Within PET-OMat-S (machine-learned potential), hexagonal WTa2N3 [P-6] is found to have a mean atomic volume of 11 Å^3/atom. orthorhombic Cu4AgCo3 [Pmm2] was studied in SevenNet-l3i5 (machine-learned potential), where its mean atomic volume equals 12 Å^3/atom. Within PBEsol, orthorhombic Cu2Rh3Lu3Mg [Amm2] is found to have a mean atomic volume of 18 Å^3/atom. Within PET-MAD-S 1.6 (machine-learned potential), monoclinic InAg2AsS4 [C2] is found to have a mean atomic volume of 25 Å^3/atom. Within PBEsol, tetragonal Pb2TiBaO6 [P4mm] is found to have a mean atomic volume of 15 Å^3/atom. MgNiAg4Si2S8 [Amm2] was studied in PET-OMat-S (machine-learned potential), where its mean atomic volume equals 21 Å^3/atom. Within SevenNet-l3i5 (machine-learned potential), cubic GaNbF3 [Pm-3m] is found to have a mean atomic volume of 17 Å^3/atom. triclinic C14H16Cl2N2O6 [P-1] (at 2 GPa) was studied in rVV10, where its mean atomic volume equals 9 Å^3/atom. When C14H16Cl2N2O6 (P-1) at ambient pressure is measured, the volume is 9.91 Å³/atom (180 K, diffraction). orthorhombic Sr2GeO4 [Fddd] (-0.8% uniaxial strain along [100]) was studied in PBEsol, where its mean atomic volume equals 16 Å^3/atom. hexagonal Ir3Fe [P63/mmc] was studied in HISS (remark: not the ground state; doubtful), where its mean atomic volume equals 14 Å^3/atom. Ti2Pd2GaSb [Ama2] (at 2.5 GPa) was studied in MACE-MPA-0 (machine-learned potential), where its mean atomic volume equals 18 Å^3/atom. monoclinic KC2N2I [C2/m] (+1% uniaxial strain along [010]) was studied in PET-OMat-S+D3(BJ) (machine-learned potential), where its mean atomic volume equals 24 Å^3/atom.